{"formula": "PbHg3SSe3", "sg": "P3m1", "xc": "optB88-vdW", "mean atomic volume [Å3/atom]": 31.7}
{"formula": "Ba3CaTi4O10", "sg": "I4/mmm", "xc": "DFT (PBEsol)", "mean atomic volume [Å3/atom]": 13.7}
{"formula": "B₅AlN₄P₂", "sg": "R3", "xc": "DFT (PBEsol)", "mean atomic volume [Å3/atom]": 8.8}
{"formula": "UNiBi₂", "sg": "P4/nmm", "xc": "DFT (r2SCAN)", "remark": "not the ground state; doubtful", "mean atomic volume [Å3/atom]": 24.3}
{"formula": "CsCl-type SnTe", "xc": "DFT (r2SCAN)", "mean atomic volume [Å3/atom]": 29.3, "experimental value": "SnTe (Fm-3m): volume = 31.11 Å³/atom (diffraction)"}
{"formula": "SrCaZr₂O₆", "sg": "P4/mmm", "xc": "DFT (r2SCAN)", "mean atomic volume [Å3/atom]": 14.1}
{"formula": "Li₂Au₂SeS", "sg": "C2/m", "case": "+0.5% biaxial strain in the (010) plane", "xc": "hybrid DFT (HSE06)", "mean atomic volume [Å3/atom]": 24.1}
{"formula": "BaTaSbO₆", "sg": "P312", "xc": "DFT (PBEsol)", "mean atomic volume [Å3/atom]": 15.7}
{"formula": "MgMnZn", "sg": "P4/nmm", "xc": "DFT (r2SCAN)", "mean atomic volume [Å3/atom]": 14.7}
{"formula": "GaSeS", "sg": "P1", "xc": "DFT (PBEsol)", "mean atomic volume [Å3/atom]": 22.8}
{"formula": "YPdAl5", "sg": "P4/mmm", "case": "+0.5% uniaxial strain along [100]", "xc": "r2SCAN+D3(BJ)-ATM", "mean atomic volume [Å3/atom]": 18.1}
{"formula": "Sc₆IrCo₅", "sg": "Cmmm", "case": "+3% uniaxial strain along [001]", "xc": "DFT (PBEsol)", "mean atomic volume [Å3/atom]": 15.0}
{"formula": "Au₂GaGe₂", "sg": "Cmc2₁", "xc": "SevenNet-l3i5 (machine-learned potential)", "mean atomic volume [Å3/atom]": 21.4}
{"formula": "Ni8B3C", "sg": "P422", "xc": "DFT (r2SCAN)", "mean atomic volume [Å3/atom]": 8.5}
{"formula": "K2Mg2SbBi", "sg": "Pmma", "xc": "DFT (r2SCAN)", "mean atomic volume [Å3/atom]": 32.8}
{"formula": "La₄BiTe₃", "sg": "Cmmm", "xc": "DFT (PBEsol)", "mean atomic volume [Å3/atom]": 33.3}
{"formula": "rock-salt ZnS", "sg": "Fm-3m", "xc": "DFT (PBEsol)", "mean atomic volume [Å3/atom]": 15.8, "experimental value": "ZnS (8-layer polytype, P63mc): volume = 19.71 Å³/atom (diffraction)"}
{"formula": "K₂LaYO₄", "sg": "P2/m", "xc": "hybrid DFT (HSE06)", "mean atomic volume [Å3/atom]": 17.3}
{"formula": "ZrB₁₂", "sg": "Fm-3m", "xc": "DFT (LDA)", "mean atomic volume [Å3/atom]": 7.5, "experimental value": "volume = 7.82 Å³/atom (293 K, diffraction)"}
{"formula": "ZnTe", "sg": "P6₄22", "case": "at 8 GPa", "xc": "DFT (PBEsol)", "mean atomic volume [Å3/atom]": 22.5, "experimental value": "ZnTe (F-43m) at ambient pressure: volume = 28.08 Å³/atom (diffraction)"}
{"formula": "Au4Pb", "sg": "I4/m", "xc": "hybrid DFT (HSE06)", "remark": "doubtful: it relaxed to a cell whose proportions differ from the given one's by over 8%", "mean atomic volume [Å3/atom]": 19.9}
{"formula": "C₄H₉NO₄Te", "sg": "Pc", "xc": "HSE06+D3", "mean atomic volume [Å3/atom]": 10.4}
{"formula": "AuAlSnSe₄", "sg": "C2", "case": "I-4 order", "xc": "DFT (LDA)", "mean atomic volume [Å3/atom]": 24.8}
{"formula": "Ti₂MnIr₂PdAl₂", "sg": "P-4m2", "case": "+1.6% biaxial strain in the (001) plane", "xc": "DFT (PBEsol)", "mean atomic volume [Å3/atom]": 13.9}
{"formula": "Pd2Pt4Ge3", "sg": "Amm2", "case": "+1% uniaxial strain along [010]", "xc": "PET-OMat-S (machine-learned potential)", "mean atomic volume [Å3/atom]": 15.8}
{"formula": "SbGa₃Se₆", "sg": "P2₁/m", "xc": "rev-vdW-DF2", "mean atomic volume [Å3/atom]": 25.1}
{"formula": "Nb₁₅In", "sg": "Pm-3m", "xc": "MACE-MPA-0 (machine-learned potential)", "mean atomic volume [Å3/atom]": 18.4}
{"formula": "KAu2P", "sg": "I-42d", "xc": "DFT (r2SCAN)", "mean atomic volume [Å3/atom]": 30.6}
{"formula": "CdZnSeTe", "sg": "R3m", "xc": "DFT (PBEsol)", "mean atomic volume [Å3/atom]": 28.1}
{"formula": "Cu₅Sn", "sg": "C2/m", "xc": "DFT (r2SCAN)", "mean atomic volume [Å3/atom]": 13.2}
{"formula": "MgAu4P2", "sg": "P42/mnm", "xc": "DFT (PBEsol)", "mean atomic volume [Å3/atom]": 17.9}
{"formula": "In2AlPN4", "sg": "Pm", "xc": "PET-MAD-S 1.6 (machine-learned potential)", "mean atomic volume [Å3/atom]": 13.9}